Computed values

Ti$_2$HfCN$_2$ (Imm2) by DFT (PBE) (remark: doubtful: it includes the strain energy of another functional's geometry) => E$_{form}$ -1.6 eV/atom
NiO (R$\bar{3}$m), neutral oxygen vacancy (V$_{\mathrm{O}}$), supercell of 28 atoms by DFT (PBE) => M$_{tot}$ per cell 0.000 μB, highest spin magnetic moment among all atomic sites 1.350 μB
Sn$_3$Te$_2$Se$_4$, freestanding sheet by DFT (PBE) => VBM depth below vacuum 5.1 eV
WTiO$_4$ (Pmma), (100) slab, 5.9 Å thick by DFT (PBEsol) => average nearest-neighbour interatomic distance 1.860 Å, distance between the top and bottom atomic planes of the slab 5.171 Å, minimum interatomic distance 1.753 Å
HfSnS$_4$, chlorine substitutional on sulfur (Cl$_{\mathrm{S}}$) (next to 2 Hf and 1 Sn) in a sheet, doped with 12.5% chlorine by DFT (PBEsol) (remark: doubtful) => WF 5.3 eV
ordered Cd$_{0.5}$Zn$_{0.5}$O (R3m), fluorine substitutional on oxygen (F$_{\mathrm{O}}$) (next to 3 Cd and 1 Zn), 1 out of 14 by DFT (PBEsol) (remark: doubtful: it includes the strain energy of another functional's geometry) => substitution energy E$_{sub}$ -1.0 eV
In2GaAlSb4 (R3m), Si substituting for Ga, 1 in 4 by DFT (PBEsol) => substitution energy E$_{sub}$ 1.1 eV
ordered Mg$_{0.4}$Zn$_{0.6}$S (R3m), (11$\bar{2}$0) slab, 7.7 Å thick by r2SCAN meta-GGA => VBM depth below vacuum 6.5 eV
ordered Sn$_{0.25}$Si$_{0.25}$Ge$_{0.5}$ (P1), neutral germanium-on-silicon antisite defect (Ge$_{\mathrm{Si}}$) (site 1 of 3), supercell of 24 atoms by HSE06 hybrid DFT => computed maximum gap around the Fermi energy 0.711 eV, computed energy separation between the highest filled and lowest empty states 0.711 eV
Ti2ZrCN2 (I4mm), neutral Ti vacancy (next to 4 C and 2 N), 30-atom cell by r2SCAN meta-GGA => density of states within about 0.4 eV of the Fermi energy 0.260 states/eV per atom
FeB (Pnma) by PET-OMat-S (machine-learned potential) => mean atomic volume 8 Å³/atom [experiment: volume 8.23 Å³/atom (300 K, diffraction)]
face-centered cubic Li, neutral native lithium interstitial (Li$_{\mathrm{i}}$), 36-atom supercell, referenced to the pure elements by DFT (PBEsol) => formation energy 0.7 eV
B3 MgSe, (110) slab, 8.4 Å thick by DFT (PBEsol) => surface energy σ 0.5 J/m^2
InBiPCl (R3m) by DFT-LDA (remark: doubtful: it includes the strain energy of another functional's geometry) => E$_{form}$ -0.4 eV/atom
In$_2$CS (R3m), (11$\bar{2}$0) slab, 5.8 Å thick by WC => VBM depth below vacuum 4.7 eV
CaFe$_2$P$_2$ (I4/mmm), (101) slab, 3.6 Å thick by r2SCAN meta-GGA (remark: doubtful) => density of states within about 0.2 eV of the Fermi energy 0.885 states/eV per atom
Ru$_3$Cu$_4$Al$_3$ (Pm), palladium substitutional on copper (Pd$_{\mathrm{Cu}}$) (next to 2 Al, 5 Cu and 5 Ru), doped with 25% palladium by r2SCAN meta-GGA => lattice parameter along the a axis 4.790 Å, b-axis lattice constant 4.250 Å, c-axis lattice parameter 6.793 Å, mean dopant-site bond length (CN = 12) 2.677 Å, volume change per atom 3.179 %
ordered Al$_{0.5}$In$_{0.5}$Sb (P4/mmm) by DFT (PBEsol) => volumetric mass density 6.291 g/cc, average nearest-neighbour interatomic distance 2.932 Å, average distance d$_{avg}$ from In to the 6 nearest atoms 2.941 Å, average distance d$_{avg}$ from Al to the 6 nearest atoms 2.941 Å
B$_2$NP (R3m), (11$\bar{2}$0) slab, 7.2 Å thick by DFT-LDA (remark: doubtful: the gap is so narrow that the bands may be crossed or inverted) => computed band-gap energy 0.1 eV
Hg$_3$Zn$_2$SeTe$_4$ (Cm) by PET-OMat-S+D3(BJ) (machine-learned potential) => mean atomic volume 31 Å³/atom
NiAs-type CrTe (P63/mmc), (11-20) surface, 8.3 Å film by WC => WF 4.3 eV
HfSSe (P3m1), tellurium substitutional on sulfur (Te$_{\mathrm{S}}$) (site 3 of 3), 1 out of 12 by PET-OMat-S+D3(BJ) (machine-learned potential) => substitution energy E$_{sub}$ 1.4 eV
wurtzite BP (P6$_3$mc), (10$\bar{1}$0) slab, 11.0 Å thick by HSE06@PBE => VBM depth below vacuum 5.4 eV
CdHg$_5$S$_6$ (P31m) by PET-OMat-S (machine-learned potential) => E$_{form}$ -0.2 eV/atom
stishovite (SiO$_2$), (001) slab, 8.1 Å thick by r2SCAN+D3(BJ)-ATM => surface energy σ 3.0 J/m^2 [experiment: SiO2 (phase not stated): mean surface energy 0.307 J/m² (silica)]
SrSnP, (100) film, about 9 Å thick (on the ordered crystal's own axes) by r2SCAN meta-GGA => WF 3.3 eV
In$_2$NAs (P3m1) by PBEsol+D3(BJ) => density of states within about 0.4 eV of the Fermi energy 0.148 states/eV per atom
L10 NiFe (P4/mmm), (110) slab, 5.3 Å thick by DFT (PBE) => average nearest-neighbour interatomic distance 2.477 Å, distance between the top and bottom atomic planes of the slab 3.503 Å, minimum interatomic distance 2.466 Å
NbSi$_2$ (P3$_2$12), neutral niobium-on-silicon antisite defect (Nb$_{\mathrm{Si}}$), supercell of 27 atoms by RPBE => density of states within about 0.4 eV of the Fermi energy 0.351 states/eV per atom
ZrTe$_2$ (P$\bar{3}$m1), freestanding sheet, 2-layer stack by PBE+D3(BJ) => average nearest-neighbour interatomic distance 2.885 Å, thickness excluding van der Waals radii 10.25 Å, average interlayer spacing 6.586 Å
LiGaS2 (P-3m1) by rSCAN => computed band-gap energy 1.8 eV [experiment: LiGaS2 (orthorhombic Pna21): band gap 4.15 eV (single crystal, optical absorption)]
PbSnSTe (R3m), neutral Pb vacancy, 28-atom cell by DFT (PBEsol) => computed maximum gap around the Fermi energy 0.278 eV, computed energy separation between the highest filled and lowest empty states 0.000 eV